formula & symmetry & system & theory & result & experiment \\
\hline
delafossite CuTaN2 & R-3m & -0.8% biaxial strain in the (10-10) plane & r²SCAN & a 3.148 Å; c-axis length 17.29 Å; ρ 9.208 g/cm³; average nearest-neighbour interatomic distance 1.899 Å; shortest Ta–neighbor distance in the first coordination shell 2.089 Å; longest Ta–neighbour distance in the first coordination sphere 2.099 Å & unstrained CuTaN2 (R-3m): a = 3.136, c = 17.438 Å (powder) \\
GaAlAsSb & P3m1 & -2% biaxial strain in the (0001) plane & LDA & a 4.034 Å; c-axis length 6.851 Å; ρ 5.047 g/cm³; average nearest-neighbour interatomic distance 2.463 Å; shortest Ga–neighbor distance in the first coordination shell 2.429 Å; longest Ga–neighbour distance in the first coordination sphere 2.539 Å & - \\